* cubic Tm8Ni3Pt21 in Fm-3m: r²SCAN average volume per atom 16.4 Å^3/atom
* triclinic LiZn4AuSi4F30 in P-1: r²SCAN average volume per atom 11.2 Å^3/atom
* rhombohedral Ta5CN4 in R-3m: r²SCAN average volume per atom 10.8 Å^3/atom
* tetragonal Pt3Al in I4/mmm: r²SCAN average volume per atom 14.9 Å^3/atom
* hexagonal YCo3Ge2 in P6/mmm: r²SCAN average volume per atom 14.3 Å^3/atom
* GeTaMoO6 in P42nm: r²SCAN+U+rVV10 average volume per atom 11.0 Å^3/atom
* 2H-niobium(IV) selenide in P6_3/mmc: optB88-vdW average volume per atom 22.2 Å^3/atom; vs measured: volume = 21.44 Å³/atom (diffraction)
* hexagonal NaNi2Te3 in P6_3/mmc: r²SCAN average volume per atom 22.5 Å^3/atom